| Compound | Space group | Case | Method | Remark | Result | observed |
|---|---|---|---|---|---|---|
| ZrSn₃S₇Se | No. 156 | - | DFT-LDA | - | volume 21.7 Å³ per atom | - |
| SiP | R3m | - | RPA@r²SCAN | - | energy of formation -0.17 eV per atom | SiP (Cmc21): formation enthalpy -62 kJ/mol (298 K, relative to white phosphorus) |
| Pb₃SnTe₄ | No. 65 | - | BEEF-vdW | - | calculated band gap 0.61 eV | - |
| B₂PAs | No. 122 | uniaxial [110] strain of -4.5%, laterally clamped | GGA-PBEsol | - | energy relative to the unstrained cell 31.20 meV/atom; uniaxial stress, positive in tension -18.57 GPa | - |
| Mo2N | Pmmn | - | PET-OMat-S (machine-learned potential) | - | energy of formation -0.30 eV per atom | Mo2N (phase not stated): formation enthalpy -19.5 kcal/mol (298 K) |
| Ag2InBS4 | I-4 | - | WC | - | hole mass (harmonic mean over directions) 0.708 m_e | - |
| YNbO₄ | No. 13 | uniaxial strain ε = +1.2% along [100] | HSE06 hybrid DFT | - | lattice constant a 5.157 Å; lattice constant b 5.414 Å; lattice constant c 5.279 Å; density 5.573 g/cm³; mean distance to the nearest neighbour 1.963 Å; shortest distance from O to its first shell of neighbours 1.848 Å | unstrained YNbO4 (C2/c): density 5.52 g/cm³ |
| V₂O | No. 164 | - | GGA-PBEsol | - | volume 10.2 Å³ per atom | - |
| FeB₂ | No. 59 | - | MS-B86bl | - | energy of formation -0.19 eV per atom | - |
| HfSe2 | R-3m | - | optB88-vdW | without LO-TO splitting | top optical phonon 211 cm⁻¹ | - |
| YTe | No. 129 | - | r²SCAN+SOC | - | volume 29.2 Å³ per atom | YTe (Fm-3m): volume 28.30 Å³/atom (diffraction) |
| Mg₃V₂O₈ | No. 64 | ε_biax = +1.5% in the (100) plane, all other strains zero | GGA-PBEsol | without LO-TO splitting | top optical phonon 900 cm⁻¹ | - |
| Ti₂MoSn | No. 123 | - | GGA-PBEsol | - | density of states within about 0.2 eV of the Fermi level 0.603 states/eV per atom; mean Fermi velocity 3.157 10⁵ m/s; shear modulus (Hill average) 64.40 GPa; Young's modulus (Hill average) 169.2 GPa; elastic constant C11 226.0 GPa; elastic constant C12 123.5 GPa | - |
| ordered Mg₀.₅Cd₀.₅S₀.₂₅Te₀.₇₅ | No. 8 | ε_biax = -3.6% in the (001) plane | r2SCAN meta-GGA | - | lowest optical phonon at the zone centre (negative if imaginary) 28.20 cm⁻¹; mean electronic relative permittivity 5.819; long-wavelength refractive index (mean over directions) 2.412 | - |
| ordered NaAl₀.₅Ga₀.₅S₂ | No. 82 | - | AM05 | without LO-TO splitting | top optical phonon 450 cm⁻¹ | - |
| Ga₆P₅Sb | No. 156 | - | TPSS | - | energy of formation -0.31 eV per atom | - |
| MAX-phase Zr₂GaC | - | - | GGA-PBEsol | - | density of states within about 0.2 eV of the Fermi level 0.369 states/eV per atom; shear modulus (Hill average) 93.04 GPa; Young's modulus (Hill average) 227.8 GPa; elastic constant C11 280.1 GPa; elastic constant C12 76.90 GPa; elastic constant C13 73.41 GPa | - |
| SrLa2 | I4/mmm | - | vdW-DF3-opt2 | - | energy of formation 0.07 eV per atom | - |
| tetragonal perovskite PbTiO₃ | - | uniaxial [110] strain of +1.5%, laterally clamped | HLE16 | - | calculated smallest direct gap 2.437 eV | - |
| TiRh₄Al₃ | No. 123 | - | PET-OMat-S (machine-learned potential) | without LO-TO splitting | top optical phonon 369 cm⁻¹ | - |
| Sr₂AuN | No. 160 | - | PET-MAD-S 1.6 (machine-learned potential) | - | shear modulus (Hill average) 26.27 GPa; Young's modulus (Hill average) 67.45 GPa; elastic constant C11 80.66 GPa; elastic constant C12 31.89 GPa; elastic constant C13 35.45 GPa; elastic constant C33 104.6 GPa | - |
| ScLu₂TaO₇ | No. 63 | - | r2SCAN meta-GGA | - | mean electron mass 1.09 electron masses | - |
| Mo2ZrN | Cmmm | - | PBEsol+DMFT | - | largest lasting moment of a d shell in the paramagnet 0.120 μB; largest instantaneous moment of a d shell 1.765 μB; mass enhancement of the quasiparticles 1.100 | - |
| Sc3RuAg2 | P4/mmm | -1% uniaxial strain along [001] | LAK | - | density of states within about 0.2 eV of the Fermi level 0.594 states/eV per atom; energy relative to the unstrained cell 0.590 meV/atom; uniaxial stress, positive in tension -0.805 GPa | - |